DFT results

* strontium calcium oxide (SrCa2O3) (P-3m1): an estimate of Ce³⁺'s light (r²SCAN+U ΔSCF and a learned potential's force constants) predicted Stokes shift ΔS of the Ce³⁺ activator 0.38 eV, predicted full width at half maximum of each of the two Ce³⁺ emission sub-bands at 300 K 261 meV
* silver magnesium aluminum sulfide (AgMg2AlS4) (I-42m): TASK calculated offset of the lowest direct gap above the band gap from the TASK meta-GGA 0.24 eV
* Sm2Au2Hg intermetallic (P4/mbm): r²SCAN+rVV10 proportion of the equilibrium crystal habit covered by {001} faces 2 %
* magnesium gallium tin nitride (MgGa2SnN4) (Pc): the study of doping limits (r²SCAN, against HSE06's band edges) E_F − E_V at the p-type doping limit 1.32 eV, n-type doping limit below the conduction band minimum 0.31 eV
* zirconium vanadium nitride (ZrVN) (P4/nmm), compare: mixture: BEEF-vdW against the same mixture relaxed again formation energy from competing phases (BEEF-vdW) -35 meV/atom
* bismuth gallium sulfide (Bi3GaS6) (R3m): HSE06+D3 calculated band-gap energy 1.0 eV
* antimony triazide(212) surface (P-1): r²SCAN+rVV10 γ_surf 0.2 J m-2
* Co2MnSn (Fm-3m), interstitial F: r2SCAN (remark: with a doubt in its output) F binding energy (one added atom) -0.53 eV
* CaEu2Ga intermetallic (P4/mmm): r²SCAN+rVV10 volume 34 Å3/atom
* AsTeS5 (P1): r²SCAN+rVV10 net magnetization 0.0 μB per atom
* HgSn3SbP (P21/m): HSE06 calculated band-gap energy 0.0 eV
* NaSrHfNbO6 (F-43m): r2SCAN net magnetization 0.0 μB per atom
* vacancy-ordered double perovskite cesium hafnium iodide: r²SCAN+rVV10 volume 43 Å3/atom; vs experimental value: volume 43.46 Å³/atom (diffraction)
* zirconium carbide (Zr3C2) (R-3m), Cu at an interstitial site: r2SCAN Cu binding energy (one added atom) -1.06 eV, effective volume of one added copper atom 14.7 Å³, ΔM_tot of the cell on adding one Cu atom 0.00 Bohr magnetons
* SrPt3Cu2 intermetallic (P6/mmm), (30-31) surface: r2SCAN γ_surf 1.6 J m-2
* C40 NbSi2 (P6222): phonons alone in r²SCAN, at 300 K electronic mean free path ℓ at T = 300 K calculated with r²SCAN 8.1 nm
* ordered Ba2Sn0.875Ge0.125S4 (P1): DD-r²SCANH with spin-orbit coupling calculated band-gap energy 3.7 eV
* InSb3Te6 (P21/m): r²SCAN+rVV10 crystallographic density D_x 6.06 g/cc, decomposition energy ΔE_d (compound minus competing phases) 72 meV/atom, cohesive energy 2.73 eV per atom
* Bi17In6AsO36(-111) surface (P1): r2SCAN γ_surf 0.5 J m-2
* GdAu2 intermetallic (I4/mmm): r2SCAN proportion of the equilibrium crystal habit covered by {001} faces 7.8 %
* Al10Ge2O19 (Cmc2_1): HSE06 calculated band-gap energy 4.2 eV
* Cd3SeS2 (Fdd2): r²SCAN+rVV10 net magnetization 0.0 μB per atom
* η-phase (Nb3Ni2Si), (331) surface, no spin: r2SCAN γ_surf 2.7 J m-2
* Ba2In (Pnma): r2SCAN elastic shear modulus 7 GPa, elastic modulus (E) 18 GPa
* Ag(C4H6N2S)(NO3) (P-1): r²SCAN+rVV10 volume 10 Å3/atom; vs experimental value: volume 11.33 Å³/atom (296 K, diffraction)
* yttrium scandium indium telluride (Y7ScIn8Te16) (R-3m): HSEsol formation enthalpy -1.1 eV per atom
* wurtzite BeTe (P63mc), no spin: r²SCAN+rVV10 volume 23 Å3/atom
* scandium silicide (Sc5Si3) (P6_3/mcm): revTPSS volume 19 Å3/atom
* GaAl3N4 (Pm): HSE06 calculated band-gap energy 4.9 eV; vs experimental value: GaAl3N4 (alloy, P63mc): band gap 5.2 eV (film, doped, 295 K, photoluminescence)
* α-Sr2Cu(BO3)2: r²SCAN, with faces that a learned potential relaxed and DFT didn't E_form of a 5 nm particle from MLFF-relaxed slabs not re-relaxed in DFT -2.527 eV per atom
* calcium aluminum osmium oxide (Ca3Al8OsO16) (P1): HSE06 calculated band-gap energy 2.2 eV
* Fe3Ir8 intermetallic (C2/m), (10-1) surface: r2SCAN work function φ 4.6 eV